Compound & Symmetry & System & Theory & Remark & Result & experiment \\
\hline
chromium diantimonide & C2/c, monoclinic & - & r²SCAN & - & theoretical density 6.42 g/cm3; energy relative to competing phases 163 meV atom⁻¹; atomization energy per atom 2.79 eV/atom; Fermi-level density of states 0.34 per eV per atom & CrSb2 (loellingite, Pnnm): density 7.24 g/cm³ \\
PtCdAs2P4 & Pnnn, orthorhombic & - & r²SCAN & - & cell volume per atom 20.1 Å³/atom & - \\
Mg6SiO8 & Fm-3m, cubic & - & r²SCAN & - & magnetic moment per atom 0.00 μ_B/atom & - \\
Sm7ScMo6O30 & R-3, rhombohedral & - & r2SCAN+U & - & ΔEf -2.92 eV/atom & - \\
Ga3AlAs4 & P3m1, trigonal & - & HSE & - & calculated direct gap Eg^dir 1.51 eV; calculated SOC-corrected band gap 1.39 eV & Ga0.75Al0.25As (alloy, F-43m): band gap 1.81 eV (film, 300 K, direct, reflectivity) \\
CoNi3P8 & R-3 & (0001) surface, no spin & r²SCAN & - & electron work function 5.13 eV & - \\
Sc3TeSe & P63mc, hexagonal & - & r2SCAN, from the Fermi surface & - & average plasma frequency 1.58 eV & - \\
LiBiI4 & P2/m, monoclinic & - & r2SCAN+D4 & - & magnetic moment per atom 0.00 μ_B/atom & - \\
Zn3MoN4 & P-43m, cubic & temperature: 300 & Boltzmann equation in PET-MAD, on a structure that the potential relaxed and DFT didn't & - & off-diagonal share of the lattice thermal conductivity at 300 K in an MLIP-based BTE calculation 1.00 %; relative weight of the four-phonon channel in the scattering of phonons that carry heat, from MLIP-based Boltzmann transport at 300 K 8.0 %; phonon MFP at 50% of cumulative κL at 300 K from the Boltzmann transport equation with an MLIP 213.7 nm; κL along a at 300 K (MLIP, BTE) 45.01 W m-1 K-1; lattice thermal conductivity κb at 300 K from BTE calculations with an ML potential 45.01 W m-1 K-1; lattice thermal conductivity κL in the c direction at 300 K from the phonon BTE with a machine learning interatomic potential 45.01 W m-1 K-1 & - \\
MgBeF4 & Cmcm, orthorhombic & - & r2SCAN+rVV10 & - & cell volume per atom 10.3 Å³/atom & - \\
magnesium orthogermanate & Imma, orthorhombic & bands: hse06, direction: fastest, kelvin: 300, field: 100, length: 50 & ensemble Monte Carlo (on r2SCAN's valleys corrected by HSE06) & - & average electron velocity over the first 50 nm at 100 kV/cm 1.08 10⁷ cm/s; Monte Carlo electron mobility along the field 220 cm² V⁻¹ s⁻¹ & - \\
PtSiS & P213, cubic & - & TASK & - & calculated energy difference ΔEg between the smallest direct and fundamental band gaps in TASK 0.28 eV & - \\
ScMgB4 & P6/mmm, hexagonal & - & r²SCAN & - & ΔEf -0.55 eV/atom & - \\
Sb4TeS5 & Pmn21, orthorhombic & - & DD-r2SCANH with spin-orbit coupling & - & calculated E_gap 1.55 eV & - \\
LaGa2 & P6/mmm, hexagonal & - & r²SCAN & - & cell volume per atom 23.9 Å³/atom & volume 23.72 Å³/atom (293 K, diffraction) \\
(010)-oriented As2S surface & Cmcm, orthorhombic & - & r2SCAN+rVV10 & - & specific surface energy 0.13 J m⁻² & - \\
K3MoO4 & P-1, triclinic & - & r2SCAN+U & - & theoretical density 3.33 g/cm3; energy relative to competing phases -8 meV atom⁻¹ & - \\
Heusler Ru2TiSn & Fm-3m & start: HSE06 & G₀W₀@HSE06 with spin-orbit coupling & - & calculated E_gap 0.41 eV & - \\
ZnBe2Te3 & Cmc21 & - & r²SCAN & - & ΔEf -0.49 eV/atom & - \\
LiVMoN3 & P63mc, hexagonal & - & r²SCAN & - & theoretical density 5.92 g/cm3; energy relative to competing phases 58 meV atom⁻¹; atomization energy per atom 5.27 eV/atom; Fermi-level density of states 0.30 per eV per atom & - \\
CsScSnS4 & P-1 & - & HSEsol & - & cell volume per atom 28.2 Å³/atom & - \\
antimony telluride & Pnma, orthorhombic & temperature: 600, carriers: electrons, doping: 19 & AMSET, without screening, in r2SCAN with spin-orbit coupling & - & μn at 600 K from AMSET 64 cm² V⁻¹ s⁻¹; Seebeck coefficient calculated with AMSET at 600 K and an electron concentration of 10¹⁹ cm⁻³ -295 μV K⁻¹ & - \\
Na6NiSi2 & P-3m1, trigonal & - & r²SCAN & - & current spin polarisation (positive for majority spin) 0.00 %; minimum directional plasma frequency 3.22 eV; maximum directional plasma frequency ωp,max 4.77 eV; ρ0λ 20.4 10⁻¹⁶ Ω m²; resistivity × electron MFP, best axis 17.0 10⁻¹⁶ Ω m²; resistivity–mean free path product along the least favorable axis 33.9 10⁻¹⁶ Ω m² & - \\
Ba3CaPd3Si20 & Pm-3n, cubic & - & Meep, on r2SCAN & - & wire-grid extinction ratio (ER) at λ = 365 nm 40.8 dB; wire-grid transmission for the passed polarisation at 365 nm 63 % & - \\
Zr2NbVZn & I4mm, tetragonal & - & GGA-PBEsol & - & incompressibility 130 GPa & - \\
LiI & I4/mmm & - & r2SCAN+D4 & - & minimum optical phonon frequency at q = 0 12 cm^-1; maximum phonon frequency ω_max at Γ (with NAC) 414 cm^-1; smallest principal static dielectric constant 10.38 & - \\
KHI2 & Immm, orthorhombic & - & r2SCANh & - & magnetic moment per atom 0.00 μ_B/atom & - \\
TiNb2AlB8 & P6/mmm, hexagonal & - & r²SCAN & - & incompressibility 251 GPa & - \\
MgPd2Tl & Fm-3m, cubic & - & r²SCAN & - & incompressibility 115 GPa & - \\
In5S7 & C2/m & - & G₀W₀@r2SCAN & - & G0W0 band narrowing at the Fermi level (r2SCAN starting point) -6 %; r2SCAN+G0W0 occupied QP bandwidth 1.03 eV; quasiparticle renormalization factor Z at EF from G₀W₀ on top of r²SCAN 0.67 & - \\
TeSeO4 & Cc, monoclinic & - & DD-r2SCANH with spin-orbit coupling & - & calculated E_gap 4.80 eV & - \\
(021)-oriented SrAs2 surface & P21/c, monoclinic & - & r2SCAN+rVV10 & may be polar & specific surface energy 0.75 J m⁻² & - \\